Relaxed structures from a DFT study of interstitial Na in C (Fd-3m)

They can include metastable forms and reference structures, such as a clean host or a free molecule. Learned potentials proposed many of the starting structures, and made any amorphous part.

A periodic cell (C128Na, charge +1), relaxed in r2SCAN with forces of up to 0.45 eV/Å left:
129
Lattice="7.1195 -7.1195 0 7.1195 0 7.1195 0 -7.1195 7.1195" pbc="T T T"
C 6.684 -5.786 1.347
C 4.896 -3.998 1.347
C 3.119 -2.226 1.334
C 1.338 -0.445 1.335
C 7.564 -8.454 2.225
C 5.786 -6.676 2.23
C 4.003 -4.894 2.23
C 2.226 -3.116 2.224
C 6.674 -7.565 3.116
C 4.896 -5.786 3.116
C 8.442 -5.785 3.106
C 3.117 -4.007 3.115
C 6.674 -4.007 3.116
C 1.337 -2.225 3.115
C 4.895 -2.238 3.107
C 3.074 -0.487 3.073
C 7.579 -10.22 3.998
C 9.329 -8.469 4
C 5.785 -8.45 4.003
C 4.005 -6.674 4.005
C 7.558 -6.676 4.003
C 2.231 -4.894 4.003
C 5.782 -4.897 4.005
C 4.003 -3.121 4.003
C 6.683 -9.333 4.893
C 4.896 -7.562 4.894
C 8.442 -7.572 4.894
C 3.118 -5.786 4.894
C 6.673 -5.785 4.894
C 10.106 -5.784 4.893
C 1.349 -3.998 4.893
C 4.896 -4.008 4.894
C 8.442 -3.997 4.894
C 3.109 -2.239 4.894
C 6.684 -2.238 4.895
C 4.896 -0.575 4.898
C 7.598 -12.007 5.792
C 5.791 -10.201 5.791
C 9.344 -10.236 5.782
C 7.562 -8.454 5.783
C 11.115 -8.489 5.793
C 4.004 -8.45 5.784
C 2.23 -6.676 5.785
C 5.782 -6.674 5.783
C 9.31 -6.683 5.792
C 4.005 -4.897 5.783
C 7.558 -4.894 5.785
C 5.785 -3.122 5.785
C 6.675 -11.126 6.673
C 4.896 -9.332 6.682
C 8.454 -9.346 6.673
C 3.118 -7.565 6.672
C 6.675 -7.564 6.671
C 10.235 -7.565 6.675
C 1.349 -5.786 6.682
C 4.895 -5.786 6.671
C 8.442 -5.785 6.682
C 3.117 -4.006 6.671
C 6.675 -4.006 6.673
C 10.193 -3.964 6.715
C 4.897 -2.239 6.683
C 8.457 -2.226 6.673
C 6.72 -0.489 6.716
C 12.016 -5.789 6.803
C 7.579 -13.801 7.579
C 5.791 -12.007 7.599
C 9.346 -12.015 7.562
C 3.999 -10.222 7.577
C 7.563 -10.234 7.565
C 11.124 -10.237 7.562
C 2.226 -8.455 7.563
C 5.784 -8.452 7.562
C 9.342 -8.456 7.564
C 12.909 -8.47 7.579
C 4.003 -6.677 7.558
C 7.561 -6.675 7.563
C 11.116 -6.684 7.598
C 5.785 -4.894 7.557
C 9.33 -4.892 7.578
C 7.564 -3.116 7.564
C 4.895 -7.573 8.441
C 3.108 -5.786 8.44
C 6.683 -5.783 8.441
C 4.897 -3.997 8.44
C 8.455 -11.126 8.453
C 6.673 -9.345 8.454
C 10.236 -9.345 8.453
C 8.455 -7.564 8.454
C 12.016 -7.574 8.467
C 10.228 -5.786 8.467
C 8.457 -4.007 8.453
C 6.675 -2.226 8.454
C 9.33 -13.799 9.33
C 7.562 -12.015 9.345
C 11.115 -12.006 9.309
C 5.784 -10.237 9.346
C 9.342 -10.234 9.343
C 12.908 -10.22 9.329
C 3.998 -8.469 9.33
C 7.563 -8.456 9.343
C 11.123 -8.454 9.345
C 5.791 -6.683 9.308
C 9.345 -6.675 9.345
C 7.579 -4.89 9.329
C 4.895 -5.783 10.104
C 10.236 -11.124 10.233
C 8.455 -9.344 10.234
C 12.016 -9.332 10.225
C 6.674 -7.565 10.234
C 10.237 -7.564 10.235
C 8.469 -5.785 10.226
C 6.719 -3.962 10.191
C 11.021 -13.894 11.024
C 13.005 -11.911 11.019
C 9.309 -12.006 11.115
C 7.562 -10.236 11.124
C 11.115 -10.201 11.115
C 5.792 -8.49 11.116
C 9.345 -8.454 11.124
C 7.599 -6.684 11.115
Na 12.017 -12.906 12.014
C 12.015 -10.997 12.01
C 10.227 -9.332 12.013
C 8.469 -7.573 12.014
C 6.806 -5.786 12.013
C 9.329 -10.221 12.907
C 7.58 -8.471 12.909
C 13.007 -13.9 13.008
C 11.021 -11.915 13.004

A periodic cell (C128Na, charge -1), relaxed in r2SCAN with forces of up to 0.41 eV/Å left:
129
Lattice="7.1195 -7.1195 0 7.1195 0 7.1195 0 -7.1195 7.1195" pbc="T T T"
C 4.899 -4.024 1.315
C 3.123 -2.232 1.33
C 1.356 -0.448 1.349
C 6.713 -5.78 1.37
C 7.569 -8.46 2.232
C 5.793 -6.684 2.238
C 4.011 -4.902 2.212
C 2.227 -3.119 2.222
C 6.678 -7.567 3.122
C 4.9 -5.789 3.113
C 8.436 -5.777 3.097
C 3.123 -4.012 3.106
C 6.674 -4.007 3.107
C 1.34 -2.229 3.12
C 4.9 -2.242 3.1
C 3.103 -0.466 3.091
C 7.569 -10.232 4.003
C 5.781 -8.453 4.001
C 9.341 -8.46 4.003
C 4.006 -6.674 4
C 7.562 -6.673 4
C 2.232 -4.896 3.998
C 5.784 -4.897 4
C 4.005 -3.124 3.998
C 6.671 -9.344 4.894
C 4.894 -7.563 4.892
C 8.454 -7.56 4.894
C 3.12 -5.787 4.891
C 6.674 -5.783 4.892
C 10.087 -5.689 4.868
C 1.347 -4.005 4.893
C 4.897 -4.008 4.891
C 8.421 -3.978 4.885
C 3.115 -2.237 4.892
C 6.681 -2.234 4.895
C 4.914 -0.558 4.898
C 7.591 -12.015 5.788
C 5.762 -10.221 5.783
C 9.346 -10.237 5.779
C 7.563 -8.454 5.777
C 11.124 -8.482 5.785
C 3.997 -8.445 5.78
C 2.23 -6.675 5.785
C 5.784 -6.674 5.78
C 9.327 -6.653 5.781
C 4.006 -4.897 5.782
C 7.553 -4.887 5.78
C 5.784 -3.121 5.785
C 6.664 -11.139 6.665
C 4.887 -9.34 6.675
C 8.455 -9.344 6.667
C 3.117 -7.564 6.674
C 6.675 -7.565 6.67
C 10.25 -7.55 6.661
C 1.353 -5.791 6.684
C 4.896 -5.786 6.672
C 8.449 -5.777 6.674
C 3.117 -4.007 6.672
C 6.674 -4.007 6.674
C 10.16 -3.932 6.669
C 4.902 -2.242 6.684
C 8.44 -2.208 6.673
C 6.76 -0.528 6.732
C 12.255 -6.018 6.939
C 7.558 -10.24 7.55
C 9.349 -8.447 7.549
C 7.603 -13.811 7.597
C 5.823 -12.061 7.599
C 9.347 -12.016 7.563
C 3.995 -10.238 7.557
C 11.124 -10.239 7.563
C 2.226 -8.456 7.567
C 5.78 -8.455 7.557
C 12.919 -8.493 7.594
C 4.004 -6.676 7.562
C 7.563 -6.67 7.558
C 11.17 -6.71 7.598
C 5.783 -4.895 7.562
C 9.345 -4.885 7.556
C 7.565 -3.117 7.567
C 8.452 -11.124 8.448
C 6.673 -9.348 8.444
C 10.236 -9.34 8.447
C 4.897 -7.57 8.446
C 8.46 -7.561 8.443
C 3.114 -5.784 8.45
C 6.679 -5.787 8.447
C 10.255 -5.787 8.434
C 8.46 -4.012 8.45
C 12.009 -7.603 8.488
C 4.894 -4.004 8.451
C 6.678 -2.244 8.467
C 9.34 -13.796 9.342
C 11.114 -12.007 9.329
C 5.78 -10.248 9.326
C 9.336 -10.227 9.327
C 12.904 -10.232 9.342
C 4.003 -8.467 9.331
C 7.563 -8.453 9.334
C 5.788 -6.68 9.328
C 9.356 -6.67 9.327
C 7.574 -4.894 9.333
C 7.574 -12.018 9.352
C 11.127 -8.464 9.351
C 10.219 -11.108 10.216
C 8.449 -9.339 10.227
C 12.008 -9.327 10.218
C 6.677 -7.567 10.232
C 10.236 -7.562 10.226
C 4.894 -5.786 10.178
C 8.47 -5.788 10.221
C 6.694 -3.993 10.215
C 11.067 -13.851 11.049
C 9.28 -11.994 11.083
C 12.954 -11.956 11.056
C 7.548 -10.229 11.118
C 11.105 -10.171 11.085
C 5.791 -8.486 11.117
C 9.337 -8.44 11.118
C 7.592 -6.682 11.118
C 11.928 -10.987 11.984
C 10.209 -9.31 12.006
C 8.463 -7.57 12.015
C 6.783 -5.802 12.021
Na 11.974 -12.88 12.252
C 10.799 -11.7 12.726
C 9.29 -10.181 12.92
C 7.586 -8.478 12.916
C 13.051 -13.935 13.088

A periodic cell (C128Na, charge -3), relaxed in r2SCAN with forces of up to 0.36 eV/Å left:
129
Lattice="7.1195 -7.1195 0 7.1195 0 7.1195 0 -7.1195 7.1195" pbc="T T T"
C 4.908 -4.004 1.329
C 3.119 -2.253 1.307
C 6.73 -5.768 1.387
C 1.366 -0.445 1.359
C 7.567 -8.462 2.233
C 5.802 -6.674 2.241
C 4.013 -4.896 2.215
C 2.219 -3.127 2.222
C 3.087 -0.512 3.022
C 6.683 -7.564 3.125
C 4.904 -5.784 3.114
C 8.463 -5.775 3.114
C 3.119 -4.018 3.109
C 6.682 -4 3.109
C 4.915 -2.279 3.058
C 1.326 -2.24 3.121
C 7.556 -10.247 4.01
C 5.784 -8.455 4.006
C 9.333 -8.464 3.986
C 4.009 -6.671 4.001
C 7.574 -6.667 4.003
C 2.225 -4.897 4.004
C 5.788 -4.892 4.001
C 4.005 -3.132 3.985
C 4.79 -0.703 4.633
C 6.673 -9.348 4.899
C 4.896 -7.563 4.893
C 8.47 -7.544 4.885
C 3.119 -5.785 4.894
C 6.676 -5.777 4.893
C 1.346 -4.001 4.903
C 4.897 -4.006 4.885
C 8.404 -3.95 4.874
C 3.102 -2.245 4.884
C 6.676 -2.219 4.882
C 9.982 -5.523 5.004
C 11.13 -8.472 5.711
C 7.597 -11.998 5.797
C 5.768 -10.234 5.792
C 9.345 -10.236 5.771
C 4 -8.449 5.781
C 7.576 -8.445 5.773
C 2.231 -6.672 5.789
C 5.786 -6.671 5.779
C 9.326 -6.605 5.78
C 4.008 -4.893 5.78
C 7.546 -4.876 5.782
C 5.783 -3.107 5.774
C 10.283 -7.516 6.625
C 6.685 -11.115 6.687
C 4.89 -9.345 6.673
C 8.473 -9.33 6.662
C 3.117 -7.564 6.673
C 6.681 -7.56 6.666
C 1.362 -5.785 6.693
C 4.896 -5.785 6.671
C 8.434 -5.776 6.687
C 3.123 -3.999 6.67
C 6.664 -3.998 6.672
C 10.168 -3.916 6.702
C 4.904 -2.212 6.652
C 8.43 -2.198 6.671
C 6.766 -0.475 6.741
C 12.279 -5.892 6.928
C 5.787 -8.456 7.547
C 9.375 -8.422 7.53
C 7.626 -13.817 7.62
C 5.838 -11.999 7.639
C 9.36 -12.012 7.567
C 3.991 -10.234 7.563
C 7.579 -10.221 7.554
C 11.134 -10.224 7.553
C 2.223 -8.457 7.565
C 12.921 -8.464 7.571
C 4.006 -6.68 7.558
C 7.559 -6.663 7.563
C 11.195 -6.668 7.579
C 5.781 -4.895 7.563
C 9.332 -4.878 7.574
C 7.555 -3.113 7.57
C 6.684 -9.344 8.441
C 10.246 -9.327 8.437
C 4.897 -7.585 8.428
C 8.471 -7.553 8.435
C 6.68 -5.793 8.446
C 10.257 -5.778 8.439
C 8.468 -11.115 8.455
C 12.025 -7.58 8.474
C 3.118 -5.791 8.455
C 4.89 -4.009 8.457
C 8.442 -4.013 8.465
C 6.669 -2.236 8.466
C 9.345 -13.807 9.343
C 11.117 -12.031 9.344
C 5.784 -10.259 9.314
C 9.353 -10.218 9.33
C 3.985 -8.512 9.282
C 11.135 -8.455 9.345
C 7.577 -8.445 9.327
C 5.8 -6.687 9.312
C 9.354 -6.666 9.332
C 7.593 -12.014 9.368
C 12.898 -10.244 9.354
C 7.553 -4.903 9.354
C 10.224 -11.116 10.226
C 8.455 -9.333 10.224
C 12.008 -9.337 10.23
C 6.683 -7.578 10.226
C 10.24 -7.558 10.227
C 4.884 -5.861 10.175
C 8.452 -5.792 10.239
C 6.655 -4.026 10.255
C 4.077 -6.966 10.849
C 9.272 -11.961 11.107
C 12.892 -12.025 11.136
C 7.54 -10.208 11.123
C 11.111 -10.202 11.108
C 5.799 -8.53 11.071
C 9.34 -8.438 11.12
C 7.562 -6.682 11.14
C 11.942 -11.069 12.023
C 10.215 -9.318 12.012
C 8.453 -7.563 12.018
C 6.735 -5.792 12.091
Na 11.768 -13.157 12.26
C 10.831 -11.745 12.828
C 9.289 -10.174 12.922
C 7.564 -8.456 12.914
C 13.178 -13.713 13.2

A periodic cell (C128Na, net moment 1 μB), relaxed in r2SCAN with forces of up to 0.42 eV/Å left:
129
Lattice="7.1195 -7.1195 0 7.1195 0 7.1195 0 -7.1195 7.1195" pbc="T T T"
C 4.896 -4.019 1.324
C 3.121 -2.229 1.331
C 1.35 -0.448 1.345
C 6.709 -5.786 1.367
C 7.568 -8.459 2.231
C 5.792 -6.684 2.237
C 4.008 -4.899 2.218
C 2.228 -3.119 2.224
C 6.678 -7.567 3.122
C 4.899 -5.788 3.114
C 8.438 -5.779 3.101
C 3.121 -4.011 3.11
C 6.673 -4.007 3.109
C 1.339 -2.228 3.118
C 4.898 -2.24 3.102
C 3.093 -0.472 3.086
C 7.572 -10.229 4.003
C 5.783 -8.452 4.003
C 9.338 -8.463 4.003
C 4.005 -6.674 4.001
C 7.561 -6.674 4.003
C 2.231 -4.897 3.999
C 5.783 -4.896 4.001
C 4.006 -3.123 3.999
C 6.675 -9.341 4.895
C 4.895 -7.562 4.893
C 8.451 -7.564 4.895
C 3.12 -5.786 4.892
C 6.673 -5.784 4.893
C 10.095 -5.721 4.872
C 1.349 -4.003 4.893
C 4.896 -4.009 4.892
C 8.426 -3.983 4.887
C 3.113 -2.238 4.893
C 6.682 -2.235 4.895
C 4.91 -0.564 4.903
C 7.595 -12.013 5.789
C 5.77 -10.215 5.786
C 9.345 -10.236 5.781
C 7.563 -8.455 5.78
C 11.121 -8.486 5.79
C 3.999 -8.446 5.781
C 2.231 -6.676 5.785
C 5.783 -6.674 5.782
C 9.323 -6.662 5.785
C 4.005 -4.896 5.782
C 7.555 -4.89 5.781
C 5.785 -3.122 5.785
C 6.666 -11.139 6.668
C 4.889 -9.337 6.677
C 8.455 -9.345 6.671
C 3.118 -7.563 6.673
C 6.675 -7.565 6.67
C 10.249 -7.555 6.667
C 1.352 -5.79 6.684
C 4.896 -5.785 6.672
C 8.447 -5.779 6.677
C 3.117 -4.007 6.672
C 6.674 -4.007 6.674
C 10.161 -3.931 6.681
C 4.901 -2.242 6.684
C 8.445 -2.214 6.672
C 6.75 -0.519 6.727
C 12.186 -5.955 6.899
C 7.595 -13.809 7.591
C 5.816 -12.047 7.603
C 9.346 -12.015 7.563
C 3.995 -10.232 7.561
C 7.558 -10.239 7.554
C 11.124 -10.238 7.563
C 2.227 -8.455 7.566
C 5.781 -8.454 7.559
C 12.917 -8.486 7.591
C 9.347 -8.449 7.554
C 4.005 -6.675 7.561
C 7.563 -6.672 7.559
C 11.155 -6.706 7.601
C 5.784 -4.896 7.56
C 9.34 -4.886 7.56
C 7.564 -3.118 7.566
C 8.452 -11.124 8.449
C 6.672 -9.347 8.447
C 10.235 -9.342 8.448
C 4.896 -7.571 8.445
C 8.458 -7.561 8.446
C 3.113 -5.785 8.447
C 6.682 -5.785 8.446
C 10.249 -5.785 8.443
C 4.895 -4.002 8.447
C 12.015 -7.598 8.486
C 8.459 -4.01 8.451
C 6.678 -2.239 8.464
C 9.337 -13.796 9.338
C 7.57 -12.018 9.349
C 11.114 -12.005 9.322
C 5.78 -10.245 9.331
C 9.337 -10.229 9.332
C 12.905 -10.228 9.338
C 4.001 -8.467 9.332
C 7.563 -8.454 9.336
C 11.127 -8.461 9.348
C 5.789 -6.681 9.322
C 9.353 -6.671 9.331
C 7.577 -4.892 9.332
C 10.222 -11.112 10.221
C 8.45 -9.34 10.228
C 12.009 -9.328 10.221
C 6.676 -7.566 10.233
C 10.237 -7.562 10.228
C 4.895 -5.783 10.156
C 8.47 -5.788 10.221
C 6.702 -3.982 10.206
C 11.052 -13.856 11.039
C 12.965 -11.941 11.039
C 9.285 -11.997 11.09
C 7.551 -10.231 11.119
C 11.106 -10.176 11.091
C 5.792 -8.487 11.116
C 9.339 -8.444 11.118
C 7.595 -6.683 11.117
C 11.953 -10.988 11.99
C 10.214 -9.316 12.007
C 8.466 -7.571 12.014
C 6.793 -5.799 12.021
Na 11.996 -12.888 12.177
C 10.862 -11.758 12.809
C 9.295 -10.186 12.912
C 7.584 -8.476 12.915
C 13.04 -13.932 13.055

A periodic cell (C128Na, charge -2, net moment 1 μB), relaxed in r2SCAN with forces of up to 0.33 eV/Å left:
129
Lattice="7.1195 -7.1195 0 7.1195 0 7.1195 0 -7.1195 7.1195" pbc="T T T"
C 1.333 -1.178 0.166
C 4.921 -4.006 1.319
C 3.188 -2.264 1.272
C 1.089 -0.39 1.345
C 6.625 -5.693 1.377
C 5.766 -6.652 2.24
C 4.011 -4.886 2.216
C 2.228 -3.103 2.182
C 7.482 -8.439 2.261
C 6.653 -7.562 3.134
C 4.891 -5.776 3.118
C 8.463 -5.812 3.072
C 3.117 -3.992 3.094
C 6.695 -4.004 3.108
C 1.334 -2.212 3.084
C 4.887 -2.217 3.079
C 3.109 -0.471 3.062
C 7.581 -10.238 3.984
C 5.799 -8.454 3.989
C 9.347 -8.461 3.976
C 4.024 -6.671 4.003
C 7.571 -6.674 3.993
C 2.241 -4.891 3.995
C 5.795 -4.888 4.005
C 4.008 -3.113 3.987
C 8.551 -4.066 4.838
C 6.559 -2.282 4.775
C 6.703 -9.346 4.874
C 4.955 -7.566 4.859
C 8.47 -7.566 4.876
C 3.154 -5.761 4.892
C 6.703 -5.773 4.891
C 10.257 -5.815 4.868
C 1.351 -4.003 4.881
C 4.894 -4.011 4.898
C 3.122 -2.223 4.876
C 4.898 -0.453 4.875
C 4.114 -8.454 5.708
C 7.584 -12.009 5.782
C 5.823 -10.242 5.763
C 9.358 -10.233 5.771
C 7.587 -8.457 5.77
C 11.129 -8.455 5.771
C 5.818 -6.671 5.769
C 9.36 -6.685 5.771
C 2.311 -6.633 5.782
C 4.023 -4.893 5.776
C 7.599 -4.9 5.787
C 5.77 -3.113 5.76
Na 7.945 -2.658 6.025
C 4.953 -9.359 6.647
C 3.277 -7.581 6.583
C 10.314 -4.053 6.645
C 6.693 -11.122 6.666
C 8.473 -9.345 6.665
C 6.705 -7.566 6.663
C 10.246 -7.568 6.667
C 4.92 -5.791 6.665
C 8.479 -5.79 6.671
C 12.021 -5.788 6.658
C 1.348 -5.746 6.7
C 3.132 -3.999 6.666
C 6.654 -4.025 6.727
C 4.903 -2.216 6.664
C 6.602 -0.286 6.729
C 2.606 -8.674 7.271
C 4.073 -10.278 7.548
C 5.818 -8.461 7.548
C 4.053 -6.688 7.531
C 7.438 -13.634 7.645
C 5.777 -11.993 7.564
C 9.359 -11.999 7.561
C 7.584 -10.234 7.557
C 11.134 -10.233 7.556
C 9.357 -8.457 7.56
C 12.888 -8.437 7.564
C 7.587 -6.681 7.561
C 11.127 -6.672 7.561
C 5.785 -4.919 7.559
C 9.357 -4.891 7.555
C 7.439 -3.218 7.766
C 6.699 -9.346 8.447
C 4.925 -7.575 8.44
C 3.117 -5.82 8.414
C 4.892 -4.022 8.447
C 8.469 -11.118 8.456
C 10.246 -9.347 8.452
C 8.472 -7.569 8.456
C 12.006 -7.559 8.461
C 6.696 -5.799 8.457
C 10.239 -5.782 8.451
C 8.441 -4.014 8.469
C 6.624 -2.253 8.501
C 9.313 -13.843 9.273
C 7.559 -11.995 9.349
C 11.126 -12.042 9.319
C 5.798 -10.234 9.332
C 9.354 -10.233 9.342
C 4.016 -8.476 9.303
C 7.583 -8.459 9.346
C 11.125 -8.454 9.349
C 5.81 -6.692 9.339
C 12.874 -10.238 9.357
C 9.355 -6.679 9.352
C 7.591 -4.928 9.367
C 10.256 -11.144 10.204
C 12.024 -9.357 10.223
C 8.466 -9.344 10.245
C 6.692 -7.581 10.243
C 10.239 -7.571 10.248
C 4.91 -5.802 10.215
C 6.683 -4.017 10.227
C 8.463 -5.808 10.255
C 11.128 -13.817 11.092
C 9.367 -12.063 11.071
C 12.924 -12.027 11.113
C 7.551 -10.239 11.095
C 11.169 -10.243 11.079
C 5.771 -8.477 11.098
C 9.357 -8.472 11.156
C 7.584 -6.692 11.153
C 12.049 -11.14 11.995
C 10.322 -9.382 11.973
C 6.687 -5.786 12.014
C 8.505 -7.509 12.071
C 9.628 -10.401 12.754
C 12.884 -13.774 12.896
C 11.167 -12.055 12.894
C 7.785 -7.935 13.268

A periodic cell (C128Na, charge -2, net moment 1 μB), relaxed in r2SCAN with forces of up to 0.41 eV/Å left:
129
Lattice="7.1195 -7.1195 0 7.1195 0 7.1195 0 -7.1195 7.1195" pbc="T T T"
C 6.673 -5.776 1.322
C 4.905 -4.014 1.309
C 3.125 -2.212 1.322
C 1.335 -0.426 1.325
C 3.959 -4.963 2.147
C 7.557 -8.453 2.206
C 5.762 -6.726 2.164
C 2.227 -3.111 2.205
C 4.755 -6.038 2.937
C 6.666 -7.606 3.054
C 8.418 -5.763 3.111
C 3.096 -3.969 3.091
C 1.334 -2.213 3.095
C 4.88 -2.184 3.096
C 3.105 -0.424 3.097
Na 5.15 -4.355 3.557
C 3.89 -2.971 3.921
C 7.568 -10.231 3.985
C 5.763 -8.487 3.972
C 9.315 -8.42 3.993
C 3.97 -6.735 3.951
C 7.51 -6.723 3.951
C 2.241 -4.881 3.987
C 6.4 -6.144 4.672
C 6.669 -9.354 4.869
C 4.827 -7.649 4.875
C 8.422 -7.553 4.855
C 3.155 -5.772 4.86
C 10.215 -5.763 4.872
C 1.347 -3.999 4.873
C 8.502 -3.898 4.888
C 3.096 -2.188 4.852
C 6.684 -2.186 4.893
C 4.888 -0.424 4.876
C 6.408 -4.871 5.037
C 5.264 -4.202 5.397
C 9.296 -6.642 5.739
C 7.572 -12.006 5.761
C 5.781 -10.237 5.765
C 9.36 -10.224 5.751
C 3.975 -8.487 5.764
C 7.555 -8.458 5.756
C 11.108 -8.432 5.757
C 5.697 -6.812 5.75
C 2.246 -6.654 5.759
C 4.066 -4.918 5.825
C 7.585 -4.62 5.821
C 5.841 -3.017 5.923
C 6.68 -11.123 6.65
C 8.458 -9.343 6.64
C 6.648 -7.587 6.644
C 10.21 -7.541 6.633
C 12.008 -5.776 6.648
C 8.393 -5.725 6.609
C 3.147 -4.001 6.642
C 4.888 -9.352 6.658
C 3.12 -7.56 6.661
C 1.352 -5.772 6.65
C 4.897 -5.847 6.699
C 10.232 -3.987 6.654
C 4.893 -2.177 6.676
C 8.476 -2.18 6.678
C 6.68 -0.422 6.658
C 6.763 -3.849 6.814
C 7.568 -13.771 7.549
C 5.787 -12.014 7.542
C 9.369 -11.997 7.526
C 7.572 -10.227 7.53
C 11.129 -10.219 7.542
C 5.783 -8.453 7.539
C 9.334 -8.441 7.53
C 12.897 -8.436 7.541
C 11.105 -6.672 7.519
C 7.531 -6.649 7.51
C 9.312 -4.876 7.519
C 4.008 -10.235 7.555
C 2.234 -8.426 7.555
C 4.008 -6.687 7.569
C 5.817 -4.88 7.585
C 7.613 -3.037 7.637
C 8.483 -11.125 8.403
C 6.676 -9.32 8.411
C 10.232 -9.34 8.425
C 4.897 -7.559 8.438
C 12.017 -7.582 8.395
C 8.437 -7.543 8.409
C 3.115 -5.777 8.439
C 6.68 -5.773 8.449
C 10.192 -5.78 8.389
C 4.899 -3.998 8.441
C 8.468 -3.977 8.454
C 6.685 -2.192 8.46
C 9.33 -13.769 9.34
C 7.586 -11.975 9.315
C 11.118 -12.003 9.328
C 5.845 -10.19 9.302
C 9.345 -10.217 9.313
C 12.905 -10.228 9.327
C 11.113 -8.459 9.309
C 4.014 -8.427 9.319
C 7.563 -8.425 9.311
C 5.783 -6.664 9.331
C 9.323 -6.671 9.305
C 7.573 -4.883 9.334
C 6.884 -10.971 10.104
C 10.223 -11.114 10.213
C 12.003 -9.357 10.204
C 8.476 -9.291 10.212
C 10.198 -7.585 10.209
C 6.675 -7.548 10.218
C 4.89 -5.773 10.218
C 8.462 -5.772 10.215
C 6.678 -3.998 10.218
C 11.111 -13.775 11.107
C 9.322 -11.986 11.119
C 12.901 -12.006 11.105
C 7.616 -10.16 11.075
C 11.113 -10.233 11.103
C 5.78 -8.435 11.116
C 9.34 -8.438 11.093
C 7.569 -6.659 11.104
C 12.009 -11.12 11.994
C 10.229 -9.335 11.997
C 8.468 -7.542 11.994
C 6.678 -5.773 11.994
C 12.901 -13.778 12.883
C 11.114 -12.003 12.884
C 9.37 -10.185 12.889
C 7.576 -8.418 12.889

A periodic cell (C128Na, charge -3), relaxed in r2SCAN with forces of up to 0.38 eV/Å left:
129
Lattice="7.1195 -7.1195 0 7.1195 0 7.1195 0 -7.1195 7.1195" pbc="T T T"
C 6.674 -5.772 1.32
C 4.901 -4.016 1.31
C 3.124 -2.212 1.32
C 1.334 -0.424 1.325
C 3.956 -4.971 2.137
C 7.553 -8.447 2.208
C 5.757 -6.71 2.163
C 2.224 -3.11 2.202
C 4.711 -6.033 2.882
C 6.667 -7.593 3.061
C 8.417 -5.766 3.116
C 3.092 -3.955 3.089
C 1.332 -2.21 3.095
C 4.873 -2.193 3.095
C 3.105 -0.426 3.098
Na 5.148 -4.39 3.594
C 3.973 -6.719 3.94
C 3.876 -2.968 3.903
C 7.567 -10.229 3.985
C 5.764 -8.479 3.973
C 9.317 -8.424 3.998
C 7.517 -6.727 3.965
C 2.241 -4.876 3.984
C 6.436 -6.159 4.71
C 3.1 -2.195 4.845
C 6.668 -9.353 4.868
C 4.828 -7.641 4.875
C 8.431 -7.557 4.856
C 3.156 -5.768 4.858
C 10.216 -5.762 4.871
C 1.348 -3.998 4.872
C 8.502 -3.896 4.888
C 6.682 -2.186 4.89
C 4.887 -0.428 4.874
C 6.423 -4.899 5.074
C 5.287 -4.218 5.422
C 9.296 -6.641 5.738
C 7.571 -12.004 5.76
C 5.78 -10.236 5.764
C 9.362 -10.225 5.752
C 3.972 -8.484 5.759
C 7.556 -8.459 5.757
C 11.108 -8.435 5.756
C 5.696 -6.821 5.751
C 2.246 -6.651 5.756
C 4.076 -4.916 5.826
C 7.594 -4.614 5.828
C 5.845 -3.021 5.921
C 6.678 -11.122 6.649
C 8.459 -9.344 6.64
C 6.647 -7.592 6.649
C 10.212 -7.542 6.631
C 1.352 -5.77 6.648
C 12.007 -5.776 6.646
C 8.393 -5.721 6.607
C 3.153 -4.002 6.639
C 4.885 -9.351 6.656
C 3.12 -7.558 6.659
C 4.898 -5.853 6.704
C 10.23 -3.986 6.652
C 4.896 -2.18 6.673
C 8.477 -2.175 6.678
C 6.68 -0.421 6.656
C 6.769 -3.843 6.819
C 7.568 -13.769 7.547
C 5.785 -12.011 7.541
C 9.371 -11.997 7.523
C 7.572 -10.229 7.531
C 11.132 -10.22 7.54
C 5.783 -8.457 7.541
C 9.335 -8.441 7.53
C 12.899 -8.438 7.536
C 11.103 -6.672 7.516
C 7.528 -6.648 7.508
C 9.308 -4.876 7.517
C 4.007 -10.236 7.553
C 2.235 -8.422 7.554
C 4.008 -6.689 7.571
C 5.821 -4.881 7.589
C 7.615 -3.03 7.642
C 8.484 -11.127 8.404
C 6.672 -9.325 8.413
C 10.235 -9.337 8.426
C 4.895 -7.561 8.439
C 12.023 -7.579 8.393
C 8.436 -7.541 8.407
C 3.114 -5.777 8.44
C 10.185 -5.773 8.384
C 4.901 -3.998 8.441
C 6.679 -5.772 8.452
C 8.466 -3.975 8.452
C 6.687 -2.188 8.461
C 9.329 -13.768 9.342
C 7.583 -11.975 9.318
C 11.118 -12.002 9.328
C 5.841 -10.199 9.307
C 9.346 -10.217 9.313
C 12.905 -10.226 9.328
C 11.116 -8.455 9.309
C 4.016 -8.429 9.319
C 7.562 -8.427 9.308
C 5.782 -6.666 9.331
C 9.32 -6.667 9.303
C 7.573 -4.882 9.333
C 6.876 -10.972 10.1
C 10.223 -11.114 10.214
C 12.005 -9.353 10.205
C 8.474 -9.293 10.211
C 6.672 -7.551 10.217
C 10.199 -7.579 10.211
C 4.889 -5.774 10.217
C 8.461 -5.771 10.214
C 6.677 -3.997 10.217
C 11.111 -13.776 11.106
C 9.32 -11.986 11.12
C 12.901 -12.005 11.104
C 7.608 -10.164 11.073
C 11.113 -10.23 11.102
C 5.777 -8.441 11.112
C 9.337 -8.437 11.091
C 7.567 -6.659 11.102
C 12.008 -11.119 11.992
C 10.227 -9.333 11.996
C 8.467 -7.541 11.992
C 6.678 -5.773 11.993
C 12.9 -13.779 12.881
C 11.114 -12.003 12.882
C 9.37 -10.184 12.885
C 7.576 -8.418 12.886
